Simulation summary

PET-OMAD-S (machine-learned potential) run on PbHgSeTe (P3m1, No. 156) finished: mean atomic volume = 35.9 Å3/atom
r2SCAN run on Hf4CO (I41md, No. 109) finished: mean atomic volume = 15.7 Å3/atom
r2SCAN run on In3GaAs4 (I4/mmm, No. 139), -0.8% biaxial strain in the (001) plane finished: mean atomic volume = 21.8 Å3/atom
LDA run on BaNiGe2 (Cmcm) finished: mean atomic volume = 20.5 Å3/atom
PET-OMat-S (machine-learned potential) run on Cd7S5SeTe (R3m) finished: mean atomic volume = 28.0 Å3/atom
HSE06 run on Be3ZnTe3S (R3m, No. 160) finished: mean atomic volume = 21.7 Å3/atom
PBEsol run on CaAuAs (P-6m2, No. 187) finished: mean atomic volume = 22.2 Å3/atom
r2SCAN run on BaNiS3 (P63/mmc) finished: mean atomic volume = 21.7 Å3/atom
r2SCAN run on Ti3Ru (Fm-3m, No. 225) finished: mean atomic volume = 15.8 Å3/atom
MACE-MPA-0 (machine-learned potential) run on Mg2PN3 (Cmc21, No. 36), -2.4% biaxial strain in the (100) plane finished: mean atomic volume = 10.7 Å3/atom; vs measured: unstrained Mg2PN3 (Cmc21): volume = 10.87 Å³/atom (diffraction)
r2SCAN run on tristrontium tungstate (C2/m, No. 12), +2% biaxial strain in the (010) plane finished: mean atomic volume = 15.3 Å3/atom
r2SCAN run on Ba3Cu6SiGe2 (C2/m, No. 12), +1.5% biaxial strain in the (001) plane finished: mean atomic volume = 22.3 Å3/atom
r2SCAN run on CaMg5GaSn (C2/c) finished: mean atomic volume = 24.4 Å3/atom
SCAN+rVV10 run on InAlB2P4 (P3m1, No. 156), -4.5% biaxial strain in the (0001) plane finished: mean atomic volume = 15.6 Å3/atom
r2SCAN run on MnFe6Ge6 (P6/mmm, No. 191) finished: mean atomic volume = 13.6 Å3/atom
PBEsol run on Fe4O5 (Cmcm, No. 63) (remark: not the ground state) finished: mean atomic volume = 9.3 Å3/atom; vs measured: volume = 9.94 Å³/atom (diffraction)